Ti2MoReS8 in Pmm2, No. 25 by PBE → electronic density of states near the Fermi level (within about 0.4 eV) 0.433 states/eV per atom
2H-tungsten ditelluride in P6_3/mmc, No. 194, ultrathin sheet, 1 monolayer by vdW-DF-cx → E_vac − E_CBM 3.84 eV
dhcp Co in P63/mmc, (10-10) surface, 4.3 Å film by PET-OMat-S (machine-learned potential) → surface energy 2.23 J/m²; vs expt.: Co (phase not stated): mean surface energy = 1.95 J/m² (at melting point)
MgZnO2, (110)-oriented film, slab thickness ca. 8 Å, Miller indices {100} in the underlying cubic lattice, Hg substitution at the outermost Zn positions by LDA → WF 3.60 eV
Mn3Fe3SbP2 in P-6, No. 174 by MACE-MPA-0 (machine-learned potential) → K0 126 GPa
Sn2SSe in R-3m by r2SCAN (remark: doubtful: it includes the strain energy of another functional's geometry) → enthalpy of formation -0.39 eV per atom
niobium monocarbide, (001)-oriented film, ca. 11 Å thick by PBEsol → WF 3.77 eV
KBiS2 in R-3m by r2SCAN → calculated smallest valence-to-conduction band gap at the same k-point 2.103 eV; vs expt.: KBiS2 (alloy, Fm-3m): band gap = 1.23 eV (diffuse reflectance)
Zr2N in P4_2/mnm, No. 136, tin substitutional on zirconium, substitution level 1/16 by PBE → substitutional energy 2.96 eV
SnGeSe2 in P2_1/m, No. 11, ultrathin sheet, 2L by LDA → hole eff. mass (directional harmonic avg.) 0.233 m0
hafnium silicate in P-42_1m, No. 113, (100) surface plane, film 4.5 angstroms in thickness by r2SCAN → ionisation energy 8.51 eV
InCu3O2 in R-3m, neutral In vacancy, 24-atom cell, from the pure elements by PBEsol → energy of formation 0.63 eV